rhombohedral InMoO2 (R-3m) / PET-MAD-S 1.6 (machine-learned potential) / elastic constant C44 50.57 GPa / Poisson's ratio (Hill average) 0.315 / longitudinal speed of sound in a polycrystal 5.420 km/s / transverse speed of sound in a polycrystal 2.815 km/s / elastic Debye temperature 399.1 K
rhombohedral Cu3Co2Mo3 (R32), in the unit cell of Mo3Rh2Cu3 / MACE-MPA-0 (machine-learned potential) / elastic constant C44 58.19 GPa / Poisson's ratio (Hill average) 0.310 / longitudinal speed of sound in a polycrystal 4.830 km/s / transverse speed of sound in a polycrystal 2.535 km/s / elastic Debye temperature 348.1 K
TiMnGaC (P-6m2) / MACE-MPA-0 (machine-learned potential) / elastic constant C44 83.84 GPa / Poisson's ratio (Hill average) 0.245 / longitudinal speed of sound in a polycrystal 6.269 km/s / transverse speed of sound in a polycrystal 3.644 km/s / elastic Debye temperature 522.9 K
rhombohedral Al4ZnSb4S (R3m) / SevenNet-0 (machine-learned potential) / elastic constant C44 15.85 GPa / Poisson's ratio (Hill average) 0.337 / longitudinal speed of sound in a polycrystal 4.195 km/s / transverse speed of sound in a polycrystal 2.080 km/s / elastic Debye temperature 227.9 K
CsPuCO5 (P63/mmc) / MACE-MPA-0 (machine-learned potential) / elastic constant C44 14.69 GPa / Poisson's ratio (Hill average) 0.270 / longitudinal speed of sound in a polycrystal 3.272 km/s / transverse speed of sound in a polycrystal 1.837 km/s / elastic Debye temperature 231.2 K
tetragonal CdSr5 (P4/mmm) / SevenNet-0 (machine-learned potential) / elastic constant C44 9.06 GPa / Poisson's ratio (Hill average) 0.273 / longitudinal speed of sound in a polycrystal 2.818 km/s / transverse speed of sound in a polycrystal 1.575 km/s / elastic Debye temperature 143.9 K
cubic AlCuCoTi (F-43m) / HSE06 hybrid DFT / elastic constant C44 100.4 GPa / Poisson's ratio (Hill average) 0.338 / longitudinal speed of sound in a polycrystal 6.297 km/s / transverse speed of sound in a polycrystal 3.119 km/s / elastic Debye temperature 447.0 K
trigonal TiNa2N2 (P-3m1) / PET-MAD-S 1.6 (machine-learned potential) / elastic constant C44 18.94 GPa / Poisson's ratio (Hill average) 0.203
tetragonal Al8Ga4PtCuY2 (I4/mmm) / SevenNet-l3i5 (machine-learned potential) / elastic constant C44 17.23 GPa / Poisson's ratio (Hill average) 0.397 / longitudinal speed of sound in a polycrystal 4.799 km/s / transverse speed of sound in a polycrystal 1.984 km/s / elastic Debye temperature 253.8 K
rhombohedral InBSb2 (R3m) / PET-OMat-S (machine-learned potential) / elastic constant C44 18.68 GPa / Poisson's ratio (Hill average) 0.346 / Vickers hardness (empirical estimate) 2.366 GPa / longitudinal speed of sound in a polycrystal 3.359 km/s / transverse speed of sound in a polycrystal 1.629 km/s / elastic Debye temperature 184.1 K
tetragonal InScY2As4 (I-4m2) / PET-MAD-S 1.6 (machine-learned potential) / elastic constant C44 27.87 GPa / Poisson's ratio (Hill average) 0.279 / longitudinal speed of sound in a polycrystal 4.710 km/s / transverse speed of sound in a polycrystal 2.609 km/s / elastic Debye temperature 301.9 K
B1 lanthanum monosulphide / HSE06 hybrid DFT / elastic constant C44 23.66 GPa / Poisson's ratio (Hill average) 0.291 / longitudinal speed of sound in a polycrystal 5.053 km/s / transverse speed of sound in a polycrystal 2.744 km/s / elastic Debye temperature 311.3 K; vs lab value: Debye temperature 276 K (calorimetric, low-temperature specific heat)
cubic ordered MnSe0.75S0.25 (P-43m) / DFT (PBEsol) (remark: not the ground state) / elastic constant C44 18.81 GPa / largest spin moment on one atom 4.245 μB / Poisson's ratio (Hill average) 0.339 / longitudinal speed of sound in a polycrystal 3.553 km/s / transverse speed of sound in a polycrystal 1.755 km/s / elastic Debye temperature 204.9 K
Mg2Lu2O5 (P63/mmc) / MACE-MPA-0 (machine-learned potential) / elastic constant C44 50.02 GPa / Poisson's ratio (Hill average) 0.314 / longitudinal speed of sound in a polycrystal 5.458 km/s / transverse speed of sound in a polycrystal 2.841 km/s / elastic Debye temperature 395.9 K
tetragonal Au2Fe3 (P4/mmm) / MACE-MPA-0 (machine-learned potential) / elastic constant C44 80.50 GPa / Poisson's ratio (Hill average) 0.343 / longitudinal speed of sound in a polycrystal 4.080 km/s / transverse speed of sound in a polycrystal 1.995 km/s / elastic Debye temperature 273.2 K
tetragonal GaSnNi4Ti2 (P4/mmm) / PET-OMat-S (machine-learned potential) / elastic constant C44 42.32 GPa / Poisson's ratio (Hill average) 0.382 / longitudinal speed of sound in a polycrystal 5.050 km/s / transverse speed of sound in a polycrystal 2.205 km/s / elastic Debye temperature 309.4 K